DFT results

- RbKBi2O6 (space group R-3, No. 148): r²SCAN density 5.98 g/cm³, energy above competing phases 0 meV/atom, cohesive energy 3.60 eV/atom
- H/Si2/Cl stack at +1% strain and 1.25E13 holes/cm²: r²SCAN gate voltage -1.36 V, capacitance-equivalent thickness 1.74 nm
- Ca2GaPaO6 (space group P21/c, No. 14), neutral O vacancy defect, oxygen chemical potential at its upper limit: r²SCAN defect formation energy 5.96 eV
- HfO2: monoclinic HfO2 with 1 Ti added, and 1 Hf and 1 O removed, structure ac15f7: r²SCAN energy from the start -0.28 eV
- BCT-zinc(II) oxide: HSE06 theoretical band gap 2.51 eV [lab value: ZnO (hexagonal): band gap = 3.3 eV (4 K, direct)]
- LiBiWO6 (space group P312, No. 149): r²SCAN+rVV10 density 8.32 g/cm³, energy above competing phases 159 meV/atom, cohesive energy 5.04 eV/atom
- ThPd2Al3 (space group P6/mmm): r²SCAN energy of formation -0.90 eV per atom
- Ga2UO6 (space group P-31m, No. 162): r²SCAN+rVV10 volume 11.1 Å³ per atom
- ThIr2Si2 (space group I4/mmm, No. 139): r²SCAN density 13.03 g/cm³, energy above competing phases 37 meV/atom, cohesive energy 7.03 eV/atom, states at Fermi level 0.35 per eV per atom
- Rb2Sn2O3 (space group Pmn21): r²SCAN+rVV10 energy of formation -1.58 eV per atom
- Ga-doped Si (10^17.15 cm⁻³) grown at 600 °C: VASP (PBEsol with hybrid band edges) log10 of the holes per cm³ 17.12
- CaRhSi (space group P21/c, No. 14): r²SCAN volume 19.1 Å³ per atom
- TlZnF3 (space group Pm-3m, No. 221), gap: HSE06, wavelength: 589, thickness: 500: r²SCAN with independent particles and HSE06's gap, at 589 nm refractive index at 589 nm, if that lies below the direct gap 1.86, birefringence at 589 nm, if that lies below the direct gap 0.000
- KYNi4As4 (space group P4/mmm, No. 123): r²SCAN net moment 0.00 μB per atom
- MoC/HfO2 (1.2 nm)/SiO2 (0.4 nm) with 2 Al in the cap plane and 1 N in the oxygen plane: drift-diffusion with the PBEsol barrier (HSE06 oxide band edges) threshold voltage 0.383 V, channel charge 7.37 10¹²/cm²
- +1.5% strained Ir/Re/Ru(0001) surface at a temperature of 150 °C and a pressure of 100 Pa: RPBE lowest exchange energy with the second layer 0.39 eV, barrier of O + H 0.94 eV
- TlLaO2 (space group P-3m1, No. 164): r²SCAN net moment 0.00 μB per atom
- CsBaI3 (space group Cmcm, No. 63): a calculation of Eu²⁺'s light (r²SCAN+U ΔSCF and a learned potential's force constants) width of Eu²⁺'s emission band at 300 K 155 meV
- Al-doped Si (10^20.2 cm⁻³) grown at 650 °C: VASP (PBEsol with hybrid band edges) (remark: in holes, at the solubility limit) log10 of the doping limit per cm³ 17.92
- Rh3AsTe3 (space group Cm, No. 8): PBE energy of formation -0.35 eV per atom
- CaMgSi2O6 (calcium magnesium metasilicate) (space group P1, No. 1): r²SCAN net moment 0.00 μB per atom
- MgO: MgO with 1 B and 2 H added, and 1 Mg removed, in charge state +1, structure f500dc: our DFT code (PBEsol) energy from the start -3.44 eV
- Na2MoO4 (sodium molybdate) (space group Fddd, No. 70): r²SCAN electron self-trapping energy 1.08 eV, depth of the self-trapped electron's level 2.51 eV, depth of the level of an electron self-trapped on Mo 2.51 eV
- (001)-oriented La2Rh2In surface (space group P4/mbm, No. 127): RPBE adsorption energy of C by RPBE 2.96 eV